With HSE06, we obtain for Ca2LaNaSe4 [Cmmm] a mean atomic volume of 27.3 Å^3/atom.
Calculations on Ti$_{3}$Ni$_{2}$Al [P4/mmm] with PBEsol yield a mean atomic volume of 14.0 Å^3/atom.
Calculations on TaP [I4$_{1}$md] (+1% uniaxial strain along [001]) with r2SCAN+rVV10 yield a mean atomic volume of 15.7 Å^3/atom.
With r²SCAN, we obtain for BaVO$_{2}$H [P4/mmm] a mean atomic volume of 12.5 Å^3/atom.
With BLYP, we obtain for ScTlS$_{2}$O$_{8}$ [P-3m1] a mean atomic volume of 17.0 Å^3/atom.
Calculations on K$_{4}$Ta$_{3}$NbO$_{12}$ [Im-3m] (+1% biaxial strain in the (111) plane) with r²SCAN yield a mean atomic volume of 12.9 Å^3/atom.
With r²SCAN, we obtain for Ni$_{3}$Au$_{2}$Zn$_{3}$ [P-4m2] a mean atomic volume of 13.2 Å^3/atom.
Calculations on Hg$_{5}$S$_{3}$Se$_{2}$ [Cm] (+2.4% uniaxial strain along [010]) with PBEsol yield a mean atomic volume of 26.9 Å^3/atom.
With HSE06, we obtain for SnSi4Ge4C [Cm] a mean atomic volume of 19.9 Å^3/atom.
Calculations on W$_{2}$Mo$_{2}$P$_{5}$As$_{3}$ [Cm] (at 3 GPa) with PBEsol yield a mean atomic volume of 15.1 Å^3/atom.
Calculations on ScNiGa [P-62m] (-3% uniaxial strain along [1-100]) with r²SCAN yield a mean atomic volume of 15.3 Å^3/atom.
Calculations on Fe$_{2}$Co$_{3}$Cu$_{3}$ [P-4m2] with PBEsol yield a mean atomic volume of 11.0 Å^3/atom.
Calculations on CF$_{3}$I [Cmce] with r2SCAN+D3(BJ) yield a mean atomic volume of 20.5 Å^3/atom.
With LAK, we obtain for Pt2Al3 [P63/mmc] (at 3 GPa) a mean atomic volume of 16.9 Å^3/atom.
With r2SCAN+D3(BJ), we obtain for N [Immm] (at 1.5 GPa) a mean atomic volume of 16.3 Å^3/atom.
With HSE06, we obtain for NbMo$_{2}$Pt$_{2}$Al$_{4}$ [C222] (at 4 GPa) a mean atomic volume of 15.1 Å^3/atom.
With PBEsol, we obtain for TiTaRu$_{2}$Ga$_{4}$ [P4mm] a mean atomic volume of 15.5 Å^3/atom.
With HSE06+D3, we obtain for C22F14 [P21/c] (-2% biaxial strain in the (010) plane) a mean atomic volume of 11.1 Å^3/atom. Experimentally, unstrained C22F14 (P21/c) has a volume of 11.07 Å³/atom (173 K, diffraction).
With HSE06, we obtain for Ca$_{2}$AlCrF$_{10}$ [P-1] (at 6 GPa) a mean atomic volume of 12.2 Å^3/atom.
With PET-OMat-S (machine-learned potential), we obtain for CaMgCu$_{4}$O$_{6}$ [Pmm2] a mean atomic volume of 11.4 Å^3/atom.
With PBEsol, we obtain for IrGa$_{2}$ [Fm-3m] a mean atomic volume of 16.8 Å^3/atom. When IrGa2 (Cmcm) is measured, the volume is 15.32 Å³/atom (diffraction).
Calculations on Cd2Hg3S5 [R3m] (+2.4% uniaxial strain along [1-100]) with Stillinger-Weber (force field) yield a mean atomic volume of 25.3 Å^3/atom.
Calculations on CaRh$_{2}$O$_{6}$ [P-31m] with PBEsol (remark: doubtful) yield a mean atomic volume of 12.4 Å^3/atom.
With rMS-RPBEl, we obtain for Y2Pt3Pd3 [Pmmm] (+1% biaxial strain in the (001) plane) a mean atomic volume of 17.2 Å^3/atom.